First-principles data

Formula, Symmetry, Case, Theory, Remark, Formation energy [eV per atom], lab value
Ti-Ag compound TiAg, Pm-3m, -, SevenNet-l3i5 (machine-learned potential), -, 0.12, "TiAg (P4/nmm): formation enthalpy = -3.199 kJ/mol (powder, direct synthesis calorimetry)"
SnSi2GeO8, P-4m2, -, PBEsol, -, -2.04, -
Rh-Co compound RhCo3, R-3m, -, PET-OMat-S (machine-learned potential), -, 0.07, -
InGaO3 (indium gallium oxide), C2/m, -, PBEsol, -, -1.73, -
cubic perovskite strontium hafnium oxide, -, -, PBEsol, -, -3.37, "SrHfO3 (Pnma): formation enthalpy = -1784 kJ/mol (298 K, Kubaschewski's thermochemical tables)"
FeNbO4 (ferric niobate), Cmmm, -, PW91, not the ground state; doubtful: it includes the strain energy of another functional's geometry, -2.05, -
Pb10S9Se, C2/m, -, LDA, doubtful: it includes the strain energy of another functional's geometry, -0.58, -
Ti-Pt compound Ti3Pt, Pm-3n, -, PBE, -, -0.63, -
Ta3WC4 (tantalum tungsten carbide), C2/m, "C2/m chemical order, 46% hetero-pairs", r2SCAN, doubtful: it includes the strain energy of another functional's geometry, -0.48, -
ordered Sn0.5Si0.5C, Pmm2, -, rSCAN, doubtful: it includes the strain energy of another functional's geometry, 0.77, -
HfPtSi (hafnium platinum silicide), F-43m, -, r2SCAN, -, -1.11, -
Zr2PtNiGe2 (zirconium platinum nickel germanide), P-4m2, -, SevenNet-l3i5+D3(BJ) (machine-learned potential), -, -0.88, -
ordered Hf0.25Zr0.75O2, I-42m, -, PBE, -, -3.39, -
YGa2B3N6, P3m1, -, PBE, -, -0.33, -
AuAlCl4 (gold aluminum chloride), C2/m, -, SevenNet-0 (machine-learned potential), doubtful: it includes the strain energy of another functional's geometry, -0.96, -
InGaAlN3, Cm, -, PBE+D3, -, -0.73, -
Al2InGaSe6 (aluminum indium gallium selenide), P-3m1, -, PET-MAD-S 1.6 (machine-learned potential), -, -0.66, -
PdTaNbSe6, -, sheet, SevenNet-l3i5 (machine-learned potential), -, -0.69, -
TiSiO4 (titanium orthosilicate), Cmmm, -, PBE, doubtful: it includes the strain energy of another functional's geometry, -2.77, -
39R-SiC, R3m, -, PBEsol, -, -0.27, "SiC (phase not stated): formation enthalpy = -65.3 kJ/mol (298 K, marked uncertain)"
NbS2F, Amm2, -, PBEsol, -, -1.29, -
ScInGaN3, Cm, -, PBE, doubtful: it includes the strain energy of another functional's geometry, -0.61, -
AuGaBr4, C2/m, -, PBE+D3(BJ), -, -0.63, -
NaCoBiO4, P4322, -, PBE+U, -, -1.45, -